Compound & Space group & System & Method & Remark & Result & experiment \\
\hline
F8 O2 V2 Zn1 & C2/m & at 1 GPa & LDA+U & - & computed lowest direct bandgap 3.604 eV & - \\
ζ-V₄C₃ & - & - & MACE-MPA-0 (machine-learned potential) & - & bulk modulus K 301 GPa & - \\
CaMgAg₂Au₃ intermetallic & C2 & - & PBEsol & - & bulk modulus K 95 GPa & - \\
hafnium tin selenide (Hf₂SnSe₆) & C2/m & - & rev-vdW-DF2 & doubtful: the gap is so narrow that the bands may be inverted & direction-averaged hole mass m_h (harmonic mean) 0.306 m_0 & - \\
Ta8GaP3 & P422 & - & PBEsol & - & computed energy gap 0.00 eV & - \\
IrPt₄ intermetallic & Immm & - & PBEsol & - & formation energy 0.04 eV atom⁻¹ & - \\
VW intermetallic & R3̄m & - & r2SCAN & - & ρ 13.00 g/cm3; avg. NN distance r_NN 2.640 Å; a-axis length 2.920 Å; c 12.19 Å; minimum pair distance r_min around W sites 2.640 Å & - \\
silver aluminum lead oxide (AgAlPbO₄) & I4̄ & - & r2SCAN & - & electronic DOS in a window of about ±0.4 eV centered on the Fermi energy 0.258 states/eV per atom & - \\
TaNb₂Mo₂W₆ intermetallic & Cm & -3% biaxial strain in the (100) plane & r2SCAN & - & distance from Mo to its farthest first-shell neighbor 2.806 Å; strain along the (100) plane normal 2.722 % & - \\
Ge3 S1 Se3 Te2 & P3m1 & -3.6% biaxial strain in the (0001) plane, other dimensions held & rev-vdW-DF2 & - & electronic DOS in a window of about ±0.2 eV centered on the Fermi energy 0.412 states/eV per atom; E_strain 26.54 meV/atom; average in-plane normal stress (+ tensile, − compressive) -5.636 GPa & - \\
copper cadmium mercury bromide (Cu₄CdHgBr₈) & Amm2 & - & r2SCAN & - & ρ 5.237 g/cm3; avg. NN distance r_NN 2.473 Å; a-axis length 8.023 Å; unit cell dimension b 8.029 Å; c 11.88 Å; average of the 4 shortest interatomic distances from the Cu site 2.450 Å & - \\
Al7 P6 Sb1 & Cm & at 2 GPa & r2SCAN & - & mean atomic volume 21.1 Å3/atom & - \\
Cl1 H1 Li2 & R3̄m & +2% biaxial strain in the (0001) plane & PET-OMat-S (machine-learned potential) & - & mean atomic volume 13.6 Å3/atom & - \\
silver rhenium fluoride (Ag₃ReF₇) & Cm & - & r2SCAN & - & largest local spin magnetic moment μ_spin 2.553 μ_B & - \\
VRhCoNi intermetallic & Pmmm & - & MACE-MPA-0 (machine-learned potential) & - & bulk modulus K 241 GPa & - \\
BaPdSn₂ intermetallic & C2/c & - & PET-MAD-S 1.6 (machine-learned potential) & - & total energy with respect to the Cmcm structure 57.95 meV/atom & - \\
Cd3 Se5 Te1 Zn3 & P3m1 & +1.6% biaxial strain in the (0001) plane, other dimensions held & WC & - & electron effective mass 0.07 m_0 & - \\
titanium niobium oxide (TiNbO₄) & I4̄m2 & - & PBEsol & - & formation energy -2.88 eV atom⁻¹ & - \\
Rh₇Ag intermetallic & Fm3̄m & +2.4% biaxial strain in the (001) plane & HSE06 & - & electronic DOS in a window of about ±0.2 eV centered on the Fermi energy 0.890 states/eV per atom; E_strain 15.18 meV/atom; average in-plane normal stress (+ tensile, − compressive) 7.207 GPa & - \\
C₄H₁₀F₄PbS₂ & P2₁/c & - & LDA & - & formation energy -0.75 eV atom⁻¹ & - \\
BaSi7P10 & P1 & - & PET-OMat-S (machine-learned potential) & without LO-TO splitting & highest Γ-point phonon frequency 505 1/cm & - \\
L12 Cu₃Al & - & - & r2SCAN & - & mean atomic volume 12.1 Å3/atom & - \\
KNaSr2Cl6 & R3 & -0.8% biaxial strain in the (10-10) plane & HSE06 & - & computed energy gap 6.67 eV & - \\
B2 CoGa & Pm3̄m & - & LDA & - & mean atomic volume 11.2 Å3/atom & volume = 11.92 Å³/atom (diffraction) \\